{"formula": "Cu4O3", "sg": "I41/amd", "xc": "OFR2", "DOS near EF (about ±0.4 eV) [states/eV per atom]": 0.349, "degree of spin polarisation around EF [%]": 10.15, "highest spin moment of any atom [Bohr magnetons]": 0.408, "expt.": "ordered moment 0.46 μB (single crystal, for Cu, single-crystal neutron diffraction)"}
{"formula": "Hf2Zr3C2N3", "sg": "Cm", "xc": "r2SCAN+SOC", "DOS near EF (about ±0.4 eV) [states/eV per atom]": 0.225}
{"formula": "CrMn2Pt", "sg": "P4/mmm, no. 123", "xc": "LDA", "remark": "doubtful", "DOS near EF (about ±0.4 eV) [states/eV per atom]": 1.052, "degree of spin polarisation around EF [%]": -18.32, "highest spin moment of any atom [Bohr magnetons]": 1.544}
{"formula": "TiNi2", "sg": "P63/mmc, no. 194", "case": "Ni-site Al (site 1 of 2), 1 in every 24 substituted", "xc": "SOGGA", "DOS near EF (about ±0.4 eV) [states/eV per atom]": 1.297}
{"formula": "Ba2Sr2Cu", "sg": "P4/mmm, no. 123", "xc": "vdW-DF3-opt1", "DOS near EF (about ±0.4 eV) [states/eV per atom]": 1.127}
{"formula": "Ca2CuO3", "sg": "Immm, no. 71", "case": "Cu-site Al, 1 in every 5 substituted", "xc": "HSE06", "DOS near EF (about ±0.4 eV) [states/eV per atom]": 0.113}
{"formula": "Ag5In2Sn", "sg": "Pmmm, no. 47", "case": "neutral Ag-site vacancy (site 3 of 4), 32-atom supercell", "xc": "LDA", "remark": "doubtful: the k-mesh, or the interpolation on it, may be too coarse", "DOS near EF (about ±0.4 eV) [states/eV per atom]": 0.332}
{"formula": "Ca2ZnGa7", "sg": "P-4m2, no. 115", "xc": "TASK", "DOS near EF (about ±0.4 eV) [states/eV per atom]": 0.185}
{"formula": "SnGe3", "sg": "C2, no. 5", "xc": "BEEF-vdW", "DOS near EF (about ±0.4 eV) [states/eV per atom]": 0.053}
{"formula": "TaTi3C4", "sg": "Cmmm, no. 65", "case": "Ti-site Mn (site 1 of 2), 1 in every 12 substituted", "xc": "HSE06", "DOS near EF (about ±0.4 eV) [states/eV per atom]": 0.181, "degree of spin polarisation around EF [%]": -2.82, "net spin magnetic moment per cell [Bohr magnetons]": 2.478, "highest spin moment of any atom [Bohr magnetons]": 2.854}
{"formula": "Ti3CS", "sg": "Cmcm", "xc": "PBEsol", "DOS near EF (about ±0.4 eV) [states/eV per atom]": 0.465}
{"formula": "Au8CdCu5Zn2", "sg": "P-1, no. 2", "case": "middle dopant pair", "xc": "r²SCAN", "DOS near EF (about ±0.4 eV) [states/eV per atom]": 0.291}
{"formula": "BaAuGe", "sg": "P213", "case": "Cd substituting for Au, 1 in 8", "xc": "r²SCAN", "DOS near EF (about ±0.4 eV) [states/eV per atom]": 0.445}
{"formula": "full-Heusler Co2MnGa", "case": "Co-site Ni, 1 in every 16 substituted", "xc": "LDA", "DOS near EF (about ±0.4 eV) [states/eV per atom]": 0.734, "degree of spin polarisation around EF [%]": 53.24, "net spin magnetic moment per cell [Bohr magnetons]": 33.39, "highest spin moment of any atom [Bohr magnetons]": 2.665}
{"formula": "CaHg2", "sg": "P6/mmm, no. 191", "case": "neutral Ca-site vacancy, 36-atom supercell", "xc": "HSE06", "DOS near EF (about ±0.4 eV) [states/eV per atom]": 0.411}
{"formula": "ZrRh5Si", "sg": "P4/mmm, no. 123", "case": "neutral Ar in an interstitial position, 28-atom supercell", "xc": "r²SCAN", "DOS near EF (about ±0.4 eV) [states/eV per atom]": 0.698}
{"formula": "Ti2WTa2C5", "sg": "R3m, no. 160", "xc": "r2SCAN+rVV10+SOC", "DOS near EF (about ±0.4 eV) [states/eV per atom]": 0.296}
{"formula": "HfWTi2O8", "sg": "C2, no. 5", "xc": "PBEsol", "DOS near EF (about ±0.4 eV) [states/eV per atom]": 0.571, "degree of spin polarisation around EF [%]": 41.78, "highest spin moment of any atom [Bohr magnetons]": 0.355}
{"formula": "ScCu4ZnAl2", "sg": "P4/mmm", "case": "neutral Cu-on-Sc antisite, 32-atom cell", "xc": "HSE06", "DOS near EF (about ±0.4 eV) [states/eV per atom]": 0.266}
{"formula": "Ag2CuSbS4", "sg": "I-42m, no. 121", "case": "S-site I, 1 in every 16 substituted", "xc": "PBEsol", "DOS near EF (about ±0.4 eV) [states/eV per atom]": 0.368}
{"formula": "HfRhAs", "sg": "Pnma, no. 62", "case": "neutral As-site vacancy, 24-atom supercell", "xc": "PBEsol", "DOS near EF (about ±0.4 eV) [states/eV per atom]": 0.428}
{"formula": "Sc4RuCu2Zn", "sg": "R-3m, no. 166", "case": "neutral Sc-site vacancy (next to 4 Cu, 3 Ru, 6 Sc and 1 Zn), 32-atom supercell", "xc": "HSE06", "DOS near EF (about ±0.4 eV) [states/eV per atom]": 0.515}
{"formula": "TaNb2Si2", "sg": "P4/mbm", "case": "neutral Si vacancy, 30-atom cell", "xc": "r2SCAN+D3(BJ)+SOC", "DOS near EF (about ±0.4 eV) [states/eV per atom]": 0.428}
{"formula": "Ag5Cu6Al", "sg": "Cm, no. 8", "case": "neutral Cu-site vacancy (site 5 of 6), 36-atom supercell", "xc": "HSE06", "DOS near EF (about ±0.4 eV) [states/eV per atom]": 0.231}